{"compound": "WCo2", "space_group": "P-3m1", "method": "LDA", "density [g cm⁻³]": 14.25, "mean nearest-neighbor separation [Å]": 2.429, "unit cell dimension a [Å]": 4.007, "c [Å]": 2.529, "⟨d_NN⟩ (Co site, 8-fold coordination) [Å]": 2.495}
{"compound": "AlB5N3As3", "space_group": "Cm", "method": "vdW-DF-cx", "density of states N(E) averaged over approximately E_F ± 0.4 eV [states/eV per atom]": 0.049}
{"compound": "TiMoSTe3", "space_group": "P3m1", "method": "rev-vdW-DF2", "volume per atom [Å³/atom]": 24.3}
{"compound": "chalcopyrite ZnGeP2", "space_group": "I-42d", "method": "HSE06@PBE", "theoretical E_g [eV]": 1.91, "experimental value": "band gap = 2.0 eV (single crystal, absorption edge and electroreflectance)"}
{"compound": "RuCoSi2", "space_group": "P2_1", "system": "-3% biaxial strain parallel to (001)", "method": "PET-OMat-S (machine-learned potential)", "volume per atom [Å³/atom]": 11.8}
{"compound": "Ni2MnFe", "space_group": "P4/mmm", "method": "PBE", "E_form [eV per atom]": -0.02}
{"compound": "Ni2GeSi", "space_group": "Pmc21", "system": "+2% biaxial strain in the (010) plane", "method": "PBEsol", "density of states N(E) averaged over approximately E_F ± 0.2 eV [states/eV per atom]": 0.260, "strain energy [meV/atom]": 7.732, "mean biaxial stress (tension positive) [GPa]": 4.809}
{"compound": "K3Mn2Tl", "space_group": "Cmce", "method": "PBE", "theoretical band gap on the k-point mesh, which may exceed the true gap (0 if below 0.1 eV) [eV]": 0.00}